{"formula": "Ba2SrHf3O9", "sg": "Cmmm", "xc": "MACE-MPA-0+D3(BJ) (machine-learned potential)", "E_f [eV atom⁻¹]": -3.62}
{"formula": "Ca3Ga", "sg": "Fm-3m", "xc": "PET-MAD-S 1.6 (machine-learned potential)", "E_f [eV atom⁻¹]": -0.15}
{"formula": "WTeS", "case": "sheet", "xc": "Stillinger-Weber (force field)", "remark": "without LO-TO splitting", "highest Γ-point phonon frequency [cm⁻¹]": 473}
{"formula": "NaAgSe", "sg": "P4/nmm", "xc": "PBE+D3(BJ)", "E_f [eV atom⁻¹]": -0.62}
{"formula": "CdInGaTe4", "sg": "P222", "xc": "PBEsol+D3(BJ)", "reciprocal of the direction-averaged inverse hole effective mass [m_e]": 0.223, "Voigt–Reuss–Hill shear modulus [GPa]": 17.78, "Young's modulus (Voigt–Reuss–Hill average) [GPa]": 46.69, "VRH Poisson's ratio": 0.313, "isotropic aggregate VP [km/s]": 3.276}
{"formula": "Ag2CuSn", "sg": "P3m1", "xc": "DFT-PBEsol", "mean Fermi speed [10⁵ m/s]": 9.444}
{"formula": "zincblende InAs", "sg": "F-43m", "case": "-4.5% (001) biaxial strain, out-of-plane dimension fixed", "xc": "DFT-HSE06", "theoretical minimum direct energy gap [eV]": 0.887, "observed": "unstrained InAs (zincblende, F-43m): band gap = 0.35 eV (300 K)"}
{"formula": "TaVSe5", "sg": "Pm", "xc": "DFT-PBE", "magnetization M [μB/atom]": 0.10}
{"formula": "GeSnSi4N8", "sg": "P1", "case": "+2.4% uniaxial strain along [100]", "xc": "SevenNet-l3i5 (machine-learned potential)", "E(ε) − E(0) [meV per atom]": 6.680, "σ (uniaxial, tension positive) [GPa]": 8.024}
{"formula": "Co3Pd2Ni3", "sg": "Pm", "case": "-1% (001) biaxial strain", "xc": "DFT-PBE", "near-Fermi-level density of states (DOS, window half-width ≈ 0.2 eV) [states/eV per atom]": 1.274, "electron spin polarization in an energy window around EF [%]": -77.31, "highest spin magnetic moment among all atomic sites [Bohr magnetons]": 1.848, "E(ε) − E(0) [meV per atom]": 2.885, "mean biaxial stress (tension positive) [GPa]": -3.700}
{"formula": "PbFCl-type LaOCl", "case": "+3% (001) biaxial strain, out-of-plane dimension fixed", "xc": "CHGNet 0.3.0+D3(BJ) (machine-learned potential)", "E(ε) − E(0) [meV per atom]": 15.26, "mean biaxial stress (tension positive) [GPa]": 3.900}
{"formula": "SnGe4SiN8", "sg": "R3m", "xc": "PET-OMAD-S (machine-learned potential)", "lowest Γ-point phonon frequency excluding acoustic modes (imaginary reported as negative) [cm⁻¹]": 151.9}
{"formula": "ScInN2", "sg": "P4/mmm", "xc": "DFT (LDA)", "bulk modulus [GPa]": 209}
{"formula": "CaSn3O4", "case": "sheet, +2% biaxial strain in its plane", "xc": "PBEsol+D3(BJ)", "remark": "doubtful", "E_vac − E_CBM [eV]": 2.50}
{"formula": "Zr2TiS6", "sg": "P-3m1", "xc": "DFT-PBE", "E_f [eV atom⁻¹]": -1.18}
{"formula": "Sr2Mn2O5", "sg": "Pbam", "case": "-1.5% biaxial strain in the (010) plane", "xc": "DFT-r2SCAN", "remark": "not the ground state", "a-axis lattice constant [Å]": 5.446, "unit cell dimension b [Å]": 11.01, "lattice parameter c [Å]": 3.749, "crystal density [g/cm³]": 5.395, "mean NN distance [Å]": 2.058, "smallest first-neighbour distance of oxygen [Å]": 1.888, "observed": "Sr2Mn2O5 (Pbam): a = 5.523, b = 10.761, c = 3.811 Å (diffraction, on the paper's own axes)"}
{"formula": "WZ AlAs", "case": "lattice parameters set to GaAs values", "xc": "DFT-PBEsol", "bulk modulus [GPa]": 72, "observed": "unstrained AlAs (zincblende, F-43m): bulk modulus = 77 GPa"}
{"formula": "GeSi3O8", "sg": "C2", "case": "+2.4% (001) biaxial strain", "xc": "PET-OMAD-S (machine-learned potential)", "E(ε) − E(0) [meV per atom]": 2.547, "mean biaxial stress (tension positive) [GPa]": 1.111}
{"formula": "W3MoTe8", "sg": "P-6m2", "case": "+3% (0001) biaxial strain, out-of-plane dimension fixed", "xc": "rev-vdW-DF2", "mean NN distance [Å]": 2.757, "smallest first-neighbour distance of tellurium [Å]": 2.755, "distance from Te to its farthest first-shell neighbor [Å]": 2.758}
{"formula": "In5AlN6", "sg": "Cm", "xc": "DFT-PBEsol", "remark": "doubtful: the gap is so narrow that the bands may be crossed or inverted", "theoretical bandgap energy [eV]": 0.14}
{"formula": "TaCu", "sg": "P63/mmc", "xc": "PET-OMat-S (machine-learned potential)", "C11 [GPa]": 177.8, "C12 [GPa]": 200.7, "C13 [GPa]": 121.7, "C33 [GPa]": 236.3, "C44 [GPa]": 56.58}
{"formula": "B2 NiAl", "sg": "Pm-3m", "xc": "DFT-r2SCAN", "near-Fermi-level density of states (DOS, window half-width ≈ 0.2 eV) [states/eV per atom]": 0.404, "mean Fermi speed [10⁵ m/s]": 7.148, "energy difference ΔE with respect to the P213 phase [meV per atom]": -36.97}
{"formula": "Ga2Al2BP5", "sg": "R3m", "case": "-3% uniaxial strain along [11-20]", "xc": "GFN1-xTB (tight binding)", "E(ε) − E(0) [meV per atom]": 5.649, "σ (uniaxial, tension positive) [GPa]": -3.093}
{"formula": "RbVI2O8", "sg": "P-1", "xc": "DFT-r2SCAN", "theoretical band gap on the k-point mesh, which may exceed the true gap (0 if below 0.1 eV) [eV]": 2.81}